Computed values

crystal	space group	system	experiment	functional	result
intermetallic Ca7La	P-6m2, No. 187	-2% isotropic strain within the (0001) plane	-	r²SCAN	a 7.685 Å; c-axis length 6.434 Å; D_calc 2.116 g cm⁻³; mean NN distance 3.822 Å; shortest La nearest-neighbour distance 3.843 Å; distance from lanthanum to the furthest atom in its first coordination sphere 3.891 Å
TlCu2TaS4	Ama2	+1.2% biaxial strain in the (001) plane	-	CHGNet 0.3.0 (machine-learned potential)	strain energy Es 0.605 meV per atom; mean in-plane stress σ∥ (positive = tensile) 0.298 GPa
vanadium cobalt nickel silicide (VCoNiSi6)	I4mm, No. 107	-	-	MACE-MPA-0 (machine-learned potential)	compression modulus 143 GPa
Li4Cd2PbGeS8	Pm	at 0.5 GPa	-	PBE	computed smallest valence-to-conduction band gap at the same k-point 1.468 eV
ordered W0.5Mo0.5Te2	P-6m2, No. 187	-0.8% isotropic strain within the (0001) plane	-	rev-vdW-DF2	lattice strain perpendicular to the (0001) planes 0.394 %
intermetallic FePtNi2	C2/m, No. 12	-	-	LAK	magnetic moment per atom 1.3 μ_B/atom
strontium vanadium rhenium sulfide (Sr2VReS6)	Fm-3m, No. 225	-	-	PBEsol	single-crystal elastic constant C44 33.21 GPa
eta-Sn4Au	Ccce, No. 68	+0.75% isotropic strain within the (010) plane	Sn4Au (Ccce): a = 6.547, b = 11.757, c = 6.496 Å (X-ray diffraction, on the paper's own axes); unstrained Sn4Au (η, PtSn4 type, Aea2): density = 9.2 g/cm³	r²SCAN	a 6.541 Å; b 11.93 Å; c-axis length 6.584 Å; D_calc 8.686 g cm⁻³; mean NN distance 2.901 Å; shortest Sn nearest-neighbour distance 2.901 Å
strontium titanium iridium oxide (Sr2TiIrO6)	P4/mbm, No. 127	-	-	MACE-MPA-0 (machine-learned potential)	ΔHf -2.5 eV/atom
rubidium copper vanadium fluoride (RbCuVF5)	Imma, No. 74	-	-	PBE+U	largest atomic spin magnetic moment 1.990 μB
Cu3Co3Ni4	P4mm	-	-	MACE-MPA-0 (machine-learned potential)	ΔHf 0.0 eV/atom
niobium chromium nitride (NbCrN2)	Pmm2, No. 25	under uniaxial strain of +2.4% in the [001] direction, other dimensions fixed	-	CHGNet 0.3.0 (machine-learned potential)	strain energy Es 4.585 meV per atom; axial stress under uniaxial loading (tensile positive) 5.991 GPa